At the DFT-PBEsol level, alpha-PbO2-type SnO2 (Pbcn) (remark: doubtful) shows a mean atomic volume of 12.0 Å³ per atom. Experiment gives SnO2 (P42/mnm) a volume of 11.92 Å³/atom (diffraction).
At the DFT-PBEsol level, FePtPdNi (R3m, no. 160) shows a calculated Eg of 0.00 eV.